Formula, Symmetry, System, Theory, Result, experiment
SrAg2GaAl, Imm2, in the SrAg2GaSn lattice, rev-vdW-DF2, density of states within about 0.2 eV of the Fermi level 0.530 states/eV per atom, -
NiAu3, I4/mmm, -, GGA-PBEsol, "density of states within about 0.2 eV of the Fermi level 0.566 states/eV per atom; Drude plasma energy (mean over directions) 6.230 eV; Drude plasma energy (in the basal plane) 6.231 eV; Drude plasma energy (along c) 6.228 eV; resistivity times mean free path, ρλ (mean over directions) 8.927 10⁻¹⁶ Ω m²; resistivity times mean free path, ρλ (in the basal plane) 8.993 10⁻¹⁶ Ω m²", -
TaFePtPd, I-4m2, -, mBEEF, density of states within about 0.2 eV of the Fermi level 0.562 states/eV per atom; mean Fermi velocity 3.430 10⁵ m/s; spin polarisation near the Fermi level -46.47 %; largest spin moment on one atom 2.405 μB, -
lanthanum monosilicide, Pnma, in the ZrSi lattice, PBEsol+SOC, density of states within about 0.2 eV of the Fermi level 0.698 states/eV per atom, -
iron monoaluminide, Imma, +2% equibiaxial strain in (001), r²SCAN+rVV10, "density of states within about 0.2 eV of the Fermi level 0.528 states/eV per atom; mean Fermi velocity 4.134 10⁵ m/s; spin polarisation near the Fermi level -51.35 %; largest spin moment on one atom 2.469 μB; energy relative to the unstrained cell 8.812 meV/atom; mean in-plane stress, positive in tension 5.415 GPa", unstrained FeAl (Pm-3m): ordered moment = 0 μB (for Fe)
ZrTiSi2, Pmc2_1, -, r²SCAN, density of states within about 0.2 eV of the Fermi level 0.279 states/eV per atom; energy relative to the Pmn21 structure 22.44 meV/atom, -
Zr2RuIn, P4/mmm, -, LDA, density of states within about 0.2 eV of the Fermi level 0.881 states/eV per atom; mean Fermi velocity 2.728 10⁵ m/s, -
Ta2WMoC4, P3m1, on the lattice of Ta2WMoN4, MS-PBEl, density of states within about 0.2 eV of the Fermi level 0.583 states/eV per atom, -
WRh2Cu, Pmmm, -, r²SCAN+D3(BJ)-ATM, density of states within about 0.2 eV of the Fermi level 0.489 states/eV per atom; mean Fermi velocity 6.238 10⁵ m/s, -
YWO4, Cmmm, on the lattice of ScWO4, GGA-PBEsol, density of states within about 0.2 eV of the Fermi level 0.258 states/eV per atom, -
Zr2ZnGa3, R-3m, -, rev-vdW-DF2, density of states within about 0.2 eV of the Fermi level 0.528 states/eV per atom, -
V5RhSi2, P-4m2, in the V5RhGa2 lattice, GGA-PBEsol, density of states within about 0.2 eV of the Fermi level 0.726 states/eV per atom, -
MgYIr2Ga2, P-3m1, +2% equibiaxial strain in (0001), SCAN+rVV10, "density of states within about 0.2 eV of the Fermi level 0.324 states/eV per atom; energy relative to the unstrained cell 12.21 meV/atom; mean in-plane stress, positive in tension 5.939 GPa", -
HfMoS3Te, P3m1, -, rev-vdW-DF2, density of states within about 0.2 eV of the Fermi level 0.202 states/eV per atom, -
CuIn2, Fm-3m, -, PBEsol+SOC, density of states within about 0.2 eV of the Fermi level 0.345 states/eV per atom; mean Fermi velocity 12.40 10⁵ m/s, -
yttrium monocarbide, R-3m, -, GGA-PBEsol, "density of states within about 0.2 eV of the Fermi level 0.507 states/eV per atom; mean Fermi velocity 3.776 10⁵ m/s; Drude plasma energy (mean over directions) 4.460 eV; Drude plasma energy (in the basal plane) 5.315 eV; Drude plasma energy (along c) 1.779 eV; resistivity times mean free path, ρλ (mean over directions) 12.42 10⁻¹⁶ Ω m²", -